Computed values

Formula, Space group, Method, Remark, Atomic volume [Å3/atom], experiment
monoclinic Cs2SnP2Se6, No. 14, r2SCAN+rVV10, -, 32.9, "volume = 32.97 Å³/atom (293 K, diffraction)"
orthorhombic PbVO3Cl, No. 62, HSEsol, -, 15.7, -
Ba3NiTa2O9, P-3m1, HSEsol, -, 13.2, volume = 13.53 Å³/atom (diffraction)
KEuSiS4, P21, vdW-DF3-opt2, -, 24.6, "volume = 24.64 Å³/atom (170 K, diffraction)"
monoclinic MnPS3, No. 12, vdW-DF2, -, 22.5, -
Ta3N5, Cmcm, optB88-vdW, -, 13.0, volume = 12.73 Å³/atom (diffraction)
klockmannite CuSe, P63/mmc, "PET-MAD (a learned potential that was trained on r2SCAN), at its own relaxed structure and not DFT's", -, 19.9, volume = 19.31 Å³/atom (diffraction)
Ti3SiC2, P63/mmc, rVV10, -, 12.2, volume = 11.96 Å³/atom (diffraction)
La3Ni, Pnma, vdW-DF-cx, -, 28.4, -
cubic rhodium arsenide (RhAs3), No. 204, vdW-DF3-opt2, -, 19.4, volume = 18.86 Å³/atom (diffraction)
monoclinic chromium phosphide (CrP4), No. 15, HSE06+D3, -, 14.9, -
hexagonal In2BP3O12, No. 176, RPBE, -, 13.6, "volume = 12.42 Å³/atom (293 K, diffraction)"
cubic Si3N4, -, r2SCAN-L, -, 8.3, Si3N4 (P63/m): volume = 10.42 Å³/atom (diffraction)
tetragonal Co-Ga compound CoGa3, No. 136, "PET-OMATPES (a learned potential that was trained on r2SCAN), at its own relaxed structure and not DFT's", -, 15.3, volume = 15.64 Å³/atom (diffraction)
cubic perovskite RbCaF3, -, PBE, -, 18.4, volume = 17.56 Å³/atom (diffraction)
monoclinic CoPS3, No. 12, HSE06+D3, D3 may have made this false, 18.3, -
Ba2GdInTe5, Cmc21, PBE+D3, -, 35.4, "volume = 35.32 Å³/atom (153 K, diffraction)"
CaV2O6, C2/m, r2SCAN+rVV10, -, 13.4, -
orthorhombic neodymium telluride (Nd2Te3), No. 62, r2SCAN, -, 33.1, "volume = 31.72 Å³/atom (153 K, diffraction)"
orthorhombic CuTe, -, RPBE, it relaxed far from the starting structure, 32.1, volume = 21.37 Å³/atom (diffraction)
L12 ScPt3, Pm-3m, PBE, -, 16.1, volume = 15.50 Å³/atom (diffraction)
AgPd(IO3)3, P-1, rev-vdW-DF2, -, 15.4, "volume = 15.61 Å³/atom (173 K, diffraction)"
orthorhombic yttrium aluminum oxide (YAlO3), No. 62, r2SCAN+rVV10, -, 10.1, YAlO3 (P63/mmc): volume = 12.34 Å³/atom (diffraction)
tetragonal lithium aluminum oxide (LiAlO2), No. 92, r2SCAN+rVV10, -, 10.3, "volume = 10.43 Å³/atom (345 K, diffraction)"